CaC6 (R-3m): theory against experiment

Electron-phonon coupling
- calculated, linear response in r2SCAN: 0.85
- calculated, r²SCAN: 0.85
- calculated, GGA-PBEsol: 0.796
- calculated, linear response in PBEsol: 0.8
- expt.: 0.7 (specific heat)

Band gap
- calculated, r2SCAN+rVV10: 0.00 eV
- calculated, LDA: 0.00 eV
- calculated, PBEsol+D3(BJ): 0.00 eV
- calculated, v2-sregTM: 0.00 eV
- calculated, vdW-DF3-opt1: 0.00 eV
- calculated, GGA-PBEsol: 0.00 eV
- calculated, HSE: 0.00 eV
- calculated, r2SCAN+D3(BJ): 0.00 eV
- calculated, r²SCAN: 0.00 eV
- calculated, r2SCAN+SOC: 0.00 eV
- calculated, HSEsol: 0.00 eV
- expt.: 0 eV (a metal, no gap)

Lattice constant c
- calculated, r²SCAN: 13.38 Å
- expt.: 13.57 Å (X-ray diffraction)
- expt.: 13.572 Å (rhombohedral stage-1 graphite intercalation compound, hexagonal setting, quoted from earlier structure work)